DFT results

Q: What does r2SCAN+rVV10 give for Ti5Sb3 [I4/mcm]?
A: The volume is 18.5 Å³/atom.
As measured, Ti5Sb3 (Pnma) has a volume of 19.00 Å³/atom (diffraction).